formula, space group, system, theory, remark, result, observed
Ti4NbN5, R-3m, +1.5% uniaxial strain along [0001], PBE, -, density of electronic states g(E) within roughly 0.2 eV on either side of the Fermi level 0.391 states/eV per atom, -
Zr₂Ti₃N₅, No. 139, ε_biax = +1.5% in the (001) plane, revPBE, -, density of electronic states g(E) within roughly 0.2 eV on either side of the Fermi level 0.433 states/eV per atom, -
BaTaS₃, No. 194, using the BaTiS₃ cell parameters, r2SCAN+D3(BJ)-ATM, -, density of electronic states g(E) within roughly 0.2 eV on either side of the Fermi level 0.259 states/eV per atom, -
CuCd2ZnO4, Pm, -, PBE+D4, -, density of electronic states g(E) within roughly 0.2 eV on either side of the Fermi level 0.424 states/eV per atom; spin polarization near the Fermi level -88.34 %; maximum site-projected spin moment 0.586 Bohr magnetons, -
NbSF2, P4/mmm, -, PW91, -, density of electronic states g(E) within roughly 0.2 eV on either side of the Fermi level 0.467 states/eV per atom; mean magnitude of the group velocity on the Fermi surface 4.948 10⁵ m/s, -
Sn₂C, No. 74, using the Ge₂C cell parameters, LDA, -, density of electronic states g(E) within roughly 0.2 eV on either side of the Fermi level 0.390 states/eV per atom, -
AlBNAs, No. 156, -, LDA, -, density of electronic states g(E) within roughly 0.2 eV on either side of the Fermi level 0.131 states/eV per atom, -
La2FeAlO6, P4/mmm, -, r2SCAN, -, density of electronic states g(E) within roughly 0.2 eV on either side of the Fermi level 0.094 states/eV per atom; spin polarization near the Fermi level -35.80 %, -
TiNbMo₂N₄, No. 8, at a pressure of 1.5 GPa, PBEsol, -, density of electronic states g(E) within roughly 0.2 eV on either side of the Fermi level 0.445 states/eV per atom, -
Hf2P, P-62m, on the lattice of Ti2P, PBEsol, -, density of electronic states g(E) within roughly 0.2 eV on either side of the Fermi level 0.479 states/eV per atom, -
double perovskite Ba₂CoMoO₆, -, at a pressure of 4.5 GPa, PBEsol, -, density of electronic states g(E) within roughly 0.2 eV on either side of the Fermi level 0.440 states/eV per atom; spin polarization near the Fermi level -99.82 %; maximum site-projected spin moment 2.631 Bohr magnetons, "Ba2CoMoO6 (Fm-3m) at ambient pressure: ordered moment = 2 μB (for Co, 4 K, neutron diffraction)"
Au₃CuSn₄, No. 10, under uniaxial strain of -1% in the [001] direction, PBEsol, -, density of electronic states g(E) within roughly 0.2 eV on either side of the Fermi level 0.328 states/eV per atom; strain energy 0.314 meV atom⁻¹; longitudinal stress in uniaxial tension (+) or compression (−) -0.553 GPa, -
PtAl₂ (platinum dialuminide), No. 225, using the PtIn₂ cell parameters, PBE, -, density of electronic states g(E) within roughly 0.2 eV on either side of the Fermi level 0.475 states/eV per atom; mean magnitude of the group velocity on the Fermi surface 8.989 10⁵ m/s; arithmetic mean of the Voigt and Reuss shear moduli 26.16 GPa; aggregate Young's modulus Y (VRH) 58.59 GPa; C11 55.16 GPa; C12 10.95 GPa, -
InGa₄N₂Sb₃, No. 160, -, r2SCAN, -, density of electronic states g(E) within roughly 0.2 eV on either side of the Fermi level 0.183 states/eV per atom, -
ReWS₃Se, -, 2D slab, PBEsol, -, density of electronic states g(E) within roughly 0.2 eV on either side of the Fermi level 0.446 states/eV per atom, -
HfZrNb₂N₄, No. 25, ε_biax = -2% in the (001) plane, r2SCAN, -, density of electronic states g(E) within roughly 0.2 eV on either side of the Fermi level 0.409 states/eV per atom; strain energy 18.76 meV atom⁻¹; direction-averaged in-plane stress σ_ip (positive for tension) -13.59 GPa, -
Nb₂Cr₂CN, No. 99, -, PBE, -, density of electronic states g(E) within roughly 0.2 eV on either side of the Fermi level 0.406 states/eV per atom, -
NbTaC₂, No. 123, -, r2SCAN, -, density of electronic states g(E) within roughly 0.2 eV on either side of the Fermi level 0.325 states/eV per atom; mean magnitude of the group velocity on the Fermi surface 8.842 10⁵ m/s, -
Ga3AsSb2, P3m1, -, PBE, doubtful, density of electronic states g(E) within roughly 0.2 eV on either side of the Fermi level 0.038 states/eV per atom, -
NaPb, No. 221, -, r2SCAN, -, density of electronic states g(E) within roughly 0.2 eV on either side of the Fermi level 0.391 states/eV per atom; mean magnitude of the group velocity on the Fermi surface 13.31 10⁵ m/s, -
fluorite-type cobalt disilicide, No. 225, -, PBE, -, density of electronic states g(E) within roughly 0.2 eV on either side of the Fermi level 0.356 states/eV per atom; mean magnitude of the group velocity on the Fermi surface 7.241 10⁵ m/s; energy difference ΔE with respect to the Cmce phase -16.25 meV atom⁻¹, -
AgMo₃, No. 123, -, PBEsol, -, density of electronic states g(E) within roughly 0.2 eV on either side of the Fermi level 0.924 states/eV per atom; arithmetic mean of the Voigt and Reuss shear moduli 69.82 GPa; aggregate Young's modulus Y (VRH) 188.3 GPa; C11 257.9 GPa; C12 189.4 GPa; C13 179.2 GPa, -
PdAuAg₆, No. 123, under uniaxial strain of -2% in the [001] direction, MS2, -, density of electronic states g(E) within roughly 0.2 eV on either side of the Fermi level 0.235 states/eV per atom, -
Hf4CN3, R-3m, -, r2SCAN+rVV10, -, density of electronic states g(E) within roughly 0.2 eV on either side of the Fermi level 0.259 states/eV per atom, -
LaB₆ (lanthanum hexaboride), No. 221, "[110], [001] shear strain component = +4.5%", rev-vdW-DF2, -, density of electronic states g(E) within roughly 0.2 eV on either side of the Fermi level 0.141 states/eV per atom; strain energy 6.112 meV atom⁻¹; shear stress 4.206 GPa, -
ZrMn₂, No. 227, -, SCAN, -, density of electronic states g(E) within roughly 0.2 eV on either side of the Fermi level 1.224 states/eV per atom; spin polarization near the Fermi level -18.06 %; maximum site-projected spin moment 2.021 Bohr magnetons, -
PtTeSe, No. 156, -, optB88-vdW, -, density of electronic states g(E) within roughly 0.2 eV on either side of the Fermi level 0.322 states/eV per atom; mean magnitude of the group velocity on the Fermi surface 4.716 10⁵ m/s, -
ZrNbN₂, No. 123, under uniaxial strain of +1% in the [001] direction, PBEsol, -, density of electronic states g(E) within roughly 0.2 eV on either side of the Fermi level 0.439 states/eV per atom; strain energy 1.636 meV atom⁻¹; longitudinal stress in uniaxial tension (+) or compression (−) 5.556 GPa, -
InGaSb₂N₄, No. 156, -, r2SCAN+rVV10, -, density of electronic states g(E) within roughly 0.2 eV on either side of the Fermi level 0.230 states/eV per atom, -
MoSi2-type Hf2Cu, I4/mmm, -, optB86b-vdW, -, density of electronic states g(E) within roughly 0.2 eV on either side of the Fermi level 0.498 states/eV per atom; mean magnitude of the group velocity on the Fermi surface 3.937 10⁵ m/s, -
Hf₂NbNiSi₄, No. 6, -, r2SCAN, -, density of electronic states g(E) within roughly 0.2 eV on either side of the Fermi level 0.445 states/eV per atom, -
C11b tungsten disilicide, -, -, optB88-vdW, -, density of electronic states g(E) within roughly 0.2 eV on either side of the Fermi level 0.091 states/eV per atom, -